Calculated properties

Formula & Space group & System & Functional & Remark & Calculated band gap [eV] & measured \\
\hline
ordered Ta$_{0.6}$Nb$_{0.4}$N & Cm & - & DFT (PBEsol) & - & 0.0 & - \\
CuZnO$_2$ & P3m1 & - & HSE06 hybrid DFT & - & 0.0 & - \\
Ta$_2$Co & I4/mcm & - & MS2 & - & 0.0 & band gap 0 eV (C16, a metal, no gap) \\
ordered W$_{0.5}$Mo$_{0.5}$O$_3$ & P4mm & - & PBEsol0 & - & 1.9 & - \\
ScBN$_2$ & C2/m & - & DFT (PBEsol) & doubtful: the gap is so narrow that the bands may be crossed or inverted & 0.1 & - \\
Pb$_2$Zr$_2$N$_3$F$_3$ & Pmmm & at 10 gigapascals & DFT-LDA & - & 0.0 & - \\
Sc$_2$Al$_3$B$_3$N$_8$ & Pm & - & HSE06 hybrid DFT & - & 3.5 & - \\
caesium peroxide & Immm & at 1 gigapascals & HSE06@PBE & - & 3.3 & - \\
InGa$_2$N$_3$ & Imm2 & at 1 gigapascals & DFT (PBEsol) & - & 0.7 & - \\
CdMnSe$_2$ & Cm & +2.25% strain along the [001] axis, no transverse cell relaxation & PBE0 & - & 2.8 & - \\
monoclinic indium digermanate & - & - & r2SCAN meta-GGA & - & 2.4 & band gap 4.43 eV \\
Cs2AgBiBr6 & P4/mmm & - & DFT (PBE) & - & 0.0 & Cs2AgBiBr6 (cubic double perovskite, Fm-3m): band gap 2.05 eV (powder, UV-Vis absorption) \\
geikielite (magnesium titanium trioxide) & - & (0001) biaxial strain, ε = +2% & GLLB-SC & - & 5.7 & unstrained MgTiO3 (R-3): band gap 3.7 eV (298 K) \\
LaCu2 & P6/mmm & - & PBE+SOC & - & 0.0 & - \\
high-temperature γ-disodium disilicate & - & - & DFT (PBEsol) & - & 4.1 & - \\
SrAl$_2$HfO$_6$ & R32 & cell parameters taken from BaAl$_2$HfO$_6$ & revPBE & - & 3.5 & - \\
Ga2AlP3 & I-4m2 & -1.5% biaxial strain in the (001) plane & HSE06@PBE & - & 2.1 & - \\
strontium metagermanate & R32 & at 15 gigapascals & HSE06@PBE & - & 3.4 & SrGeO3 (cubic perovskite, Pm-3m) at ambient pressure: band gap 2.7 eV \\
MgSnZnO$_3$ & P4mm & - & DFT-LDA & - & 0.2 & - \\
alpha-platinic oxide & P6$_3$mc & ε_[1-100] = -2%, uniaxial & rev-vdW-DF2 & - & 1.3 & PtO2 (P-3m1): band gap 1.3 eV (film, optical) \\
TlTi$_5$Se$_8$ & C2/m & - & r2SCAN meta-GGA & - & 0.0 & - \\
NbMo$_3$C$_2$N$_2$ & P3m1 & (0001) biaxial strain, ε = +3.6% & DFT (PBEsol) & - & 0.0 & - \\
AlNbO4 & P-4m2 & - & HSE06 hybrid DFT & - & 3.7 & - \\
Mo$_3$Pt & Pm-3m & - & DFT (PBE) & - & 0.0 & Mo3Pt (A15, Pm-3n): band gap 0 eV (a metal, no gap) \\
ordered Sr$_{0.5}$Ca$_{0.5}$SnO$_3$ & Fm-3m & at 5 gigapascals & revTPSS & - & 2.0 & - \\
platinum monosilicide & P6$_3$mc & - & r2SCAN+rVV10 & - & 0.0 & PtSi (phase not stated): band gap 0 eV (metallic, no gap) \\
TaSbO5 & Pm & +3.6% uniaxial strain along [010] & HSE06@PBE & - & 2.2 & - \\
W$_2$CoAl$_5$ & P4/mmm & ε_[100] = +0.5%, uniaxial & DFT (PBE) & - & 0.0 & - \\
CdZnS2 & Ima2 & - & DFT (PBE) & - & 1.3 & - \\
ordered W$_{0.375}$Mo$_{0.625}$N & Cm & (001) biaxial strain, ε = +3% & vdW-DF-cx & - & 0.0 & - \\
ordered Ge$_{0.625}$Si$_{0.375}$ & P3m1 & - & PBE0 & - & 1.6 & - \\
Mg2Si & Fm-3m & on the lattice of Mg2Ge & MS2 & - & 0.5 & unstrained Mg2Si (Fm-3m): band gap 0.77 eV (extrapolated to 0 K) \\